Calculated properties

| crystal | space group | method | remark | result | measured |
|---|---|---|---|---|---|
| MoSn7Zn8Cu16S32 | Cm | r²SCANh | the magnetic order is undecided | highest magnetic moment on any atom 1.21 μB; saturation magnetic polarisation J_s 0.02 T | - |
| double perovskite strontium copper tellurate | - | r²SCAN+U | - | highest magnetic moment on any atom 0.73 μB; saturation magnetic polarisation J_s 0.00 T; energy gain of the FM state over the most stable alternative spin configuration -3 meV per magnetic atom | ordered moment = 0.69 μB (for Cu, at 1.5 K, by neutron diffraction) |
| Ni16Mg7CaO32 | I-42m | r²SCAN+U | - | highest magnetic moment on any atom 0.99 μB; saturation magnetic polarisation J_s 0.33 T; energy gain of the FM state over the most stable alternative spin configuration 4 meV per magnetic atom | - |
| Ni5O8 | R-3m | r²SCAN+U+rVV10 | - | highest magnetic moment on any atom 1.67 μB; saturation magnetic polarisation J_s 0.00 T; energy gain of the FM state over the most stable alternative spin configuration -111 meV per magnetic atom | - |
| AlCo8Zr3 | R3m | r2SCAN | - | highest magnetic moment on any atom 1.51 μB; saturation magnetic polarisation J_s 0.65 T; absolute DOS spin polarization at E_F 44 %; energy gain of the FM state over the most stable alternative spin configuration 38 meV per magnetic atom | - |
| VHg3O2F6 | R-3m | r²SCAN+rVV10 | the magnetic order is undecided | highest magnetic moment on any atom 0.77 μB; saturation magnetic polarisation J_s 0.07 T; energy gain of the FM state over the most stable alternative spin configuration 1 meV per magnetic atom | - |
| MnCaC | P42/nnm | r2SCAN | - | highest magnetic moment on any atom 2.97 μB; saturation magnetic polarisation J_s 0.00 T; absolute DOS spin polarization at E_F 0.00 %; energy gain of the FM state over the most stable alternative spin configuration -130 meV per magnetic atom | - |
| CrCd31O16Te16 | C2 | r2SCAN | the magnetic order is undecided | highest magnetic moment on any atom 2.91 μB; saturation magnetic polarisation J_s 0.03 T; absolute DOS spin polarization at E_F 82 %; energy gain of the FM state over the most stable alternative spin configuration -1 meV per magnetic atom | - |
| perovskite TiYO3 | - | r²SCAN+U | - | highest magnetic moment on any atom 0.68 μB; saturation magnetic polarisation J_s 0.20 T; energy gain of the FM state over the most stable alternative spin configuration 5 meV per magnetic atom | ordered moment = 0.753 μB (for Ti, 2 K, neutron powder diffraction), saturation moment per atom = 0.168 μB (orthorhombic GdFeO3-type perovskite, single crystal, 5 K, SQUID magnetometry) |
| NbTa2Se2S4 | Cm | r²SCAN+D4 | - | highest magnetic moment on any atom 0.54 μB; saturation magnetic polarisation J_s 0.00 T; absolute DOS spin polarization at E_F 0.00 %; energy gain of the FM state over the most stable alternative spin configuration -15 meV per magnetic atom | - |
| Cu2GdLiAs2 | P-3m1 | r2SCAN | the magnetic order is undecided | highest magnetic moment on any atom 7.02 μB; saturation magnetic polarisation J_s 0.82 T; absolute DOS spin polarization at E_F 86 %; energy gain of the FM state over the most stable alternative spin configuration 1 meV per magnetic atom | - |
| Sn11MnPb4Te16 | Cm | r²SCAN+rVV10 | - | highest magnetic moment on any atom 4.51 μB; saturation magnetic polarisation J_s 0.00 T; energy gain of the FM state over the most stable alternative spin configuration -5 meV per magnetic atom | - |